body-centered cubic V (uniaxial strain ε = -1.5% along [111]) was studied in r2SCAN+rVV10, where its average electron speed at the Fermi level equals 4.151 10⁵ m/s, its unscreened plasma energy averaged over polarisation directions equals 8.253 eV, its Drude ħω_p (ab-plane component) equals 8.251 eV, its free-carrier plasma energy in the c direction equals 8.257 eV, its ρ × λ (directional average) equals 3.507 10⁻¹⁶ Ω m² and its ρ0λ within the basal plane equals 3.484 10⁻¹⁶ Ω m². In experiments on unstrained V (Im-3m), the plasma energy is 4.92 eV (from infrared Drude fit, optical), the plasma energy is 5.29 eV (from infrared Drude fit, optical) and the plasma energy is 5.16 eV (Drude fit by eye to infrared optical constants). BaPd2Ge (R-3m) was studied in WC (remark: doubtful), where its average electron speed at the Fermi level equals 5.521 10⁵ m/s. Within WC, RhPt2Zn (Cmmm) ((001) plane strained biaxially by -4.5%) is found to have an average electron speed at the Fermi level of 4.526 10⁵ m/s. Within HSE12, Y2PtNi (P4/mmm) (remark: doubtful) is found to have an average electron speed at the Fermi level of 8.000 10⁵ m/s. Within DFT (PBEsol), YGaSi2 (P4/mmm) (in the YGaAl2 lattice) (remark: doubtful) is found to have an average electron speed at the Fermi level of 6.911 10⁵ m/s. LaCuTe (P-6m2) was studied in r2SCAN+rVV10 (remark: doubtful), where its average electron speed at the Fermi level equals 3.547 10⁵ m/s. Pt2MgGa (P4/mmm) was studied in DFT-LDA (remark: doubtful), where its average electron speed at the Fermi level equals 8.231 10⁵ m/s. Within r2SCAN meta-GGA, CrS (P63/mmc) (remark: not the ground state; doubtful) is found to have an average electron speed at the Fermi level of 2.846 10⁵ m/s.